MACE-MPA-0 (machine-learned potential) gives W3Ag (P2/m) (+1% biaxial strain in the (001) plane) a V/N of 16.3 Å³/atom.

r²SCAN+rVV10 predicts that RuCoNiPdSi8 (R3m) has a V/N of 13.9 Å³/atom.

When CsCl (Fm-3m) is measured, the volume is 43.24 Å³/atom (diffraction). r2SCAN meta-GGA gives NaCl-type cesium chloride a V/N of 43.0 Å³/atom.

r²SCAN+D3(BJ) gives orthorhombic AlB6N7 (Fmm2) a V/N of 9.4 Å³/atom.

GGA-PBE predicts that scheelite strontium tungstate (I41/a) has a V/N of 15.2 Å³/atom.

GGA-PBEsol gives tetragonal Na2CdPbO4 (I-4m2) (under 3 GPa pressure) a V/N of 12.6 Å³/atom.

WC gives trigonal WVN2 (P3m1) a V/N of 11.2 Å³/atom.

Measurements on AlSb (F-43m) find a volume of 28.86 Å³/atom (diffraction). r2SCAN meta-GGA gives wurtzite aluminum antimonide (P63mc) a V/N of 29.6 Å³/atom.